DFT results

Q: What does r2SCAN give for orthorhombic Tm3GeC (Cmcm)?
A: The bulk modulus is 91 GPa.

Task: estimate the HSE06 result for Mg3CdO4 (Cmmm).
Answer: volume 10.3 Å3/atom

Q: What does r2SCAN give for tetragonal Al4GaCuSe8 (P-4)?
A: The theoretical band gap is 0.84 eV.

Q: What does r2SCAN give for Ta3C2 (R-3m)?
A: The ωp,min over all directions is 4.50 eV, the ωp (maximum over directions) is 6.56 eV, the plasma frequency along the a axis is 4.50 eV, the b-axis plasma energy ħω_p is 4.50 eV, the ωp (E ∥ c) is 6.56 eV and the root-mean-square Fermi speed ⟨v_F²⟩^(1/2) is 7.42 10⁵ m/s.

Q: What does HSE06 give for monoclinic ZrPbO4 (P2/c) (temperature: 300)?
A: The lattice thermal conductivity (LTC) along the highest-LTC direction, HSE06-BTE, 300 K is 11.53 W/(m K), the mean phonon thermal conductivity κph at 300 K for isotopically pure material (Boltzmann transport, HSE06) is 9.82 W/(m K), the τ_4ph⁻¹/τ_tot⁻¹ for heat-carrying phonons at T = 300 K (HSE06, Boltzmann equation) is 3.3 %, the MFP below which phonons contribute 50% of κ_lat at 300 K (HSE06, BTE) is 50.3 nm, the κ_lat (a axis, 300 K, HSE06 BTE) is 10.43 W/(m K) and the HSE06 phonon thermal conductivity in the b direction at 300 K from Boltzmann transport theory is 7.56 W/(m K).

Task: estimate the r2SCAN result for defect chalcopyrite mercury thiogallate.
Answer: high-frequency dielectric constant ε∞ used in the polaron model 6.06, total (electronic + ionic) dielectric constant used for polaron modeling 11.2 and average LO phonon energy 27 meV

Experimentally, In2O3 (Ia-3) has a thermal conductivity of 10 W/(m K) (300 K) and a thermal conductivity of 13.1 W/(m K) (300 K).
Task: estimate the r2SCAN+U result for corundum-type In2O3 (R-3c).
Answer: a-axis lattice thermal conductivity κ_lat at 300 K (r2SCAN+U, phonon BTE) 16.02 W/(m K), b-axis κL at 300 K from the phonon BTE with r2SCAN+U 16.02 W/(m K), lattice thermal conductivity along the c axis at 300 K (BTE, r2SCAN+U) 16.02 W/(m K), r2SCAN+U Boltzmann-transport lattice thermal conductivity κl along the highest-κ direction at 300 K 16.02 W/(m K), phonon mean free path at 50% cumulative lattice thermal conductivity at 300 K (BTE, r2SCAN+U) 113.5 nm and average lattice thermal conductivity of the isotopically pure crystal at 300 K (BTE, r2SCAN+U) 16.03 W/(m K)

Q: What does r2SCAN give for the (10-11) hexagonal InPt2Y surface (P6_3/mmc)?
A: The specific surface energy is 1.36 J m-2.

Q: What does r2SCAN give for tetragonal ordered MgSe0.2S0.8 (I4/mmm)?
A: The static dielectric constant is 15.8.

Q: What does r2SCAN give for 3R-silver nickelate (remark: the magnetic order is undecided)?
A: The net spin moment is 0.25 Bohr magnetons per atom.

Q: What does r2SCAN, for one domain at 0 K give for rhombohedral BiLaO3 (R3c)?
A: The magnitude of d33 along [001] is 4.5 pC/N.

Task: estimate the r2SCAN result for the (113) orthorhombic Sn5Pr3 surface (Cmcm).
Answer: work function Φ 3.64 eV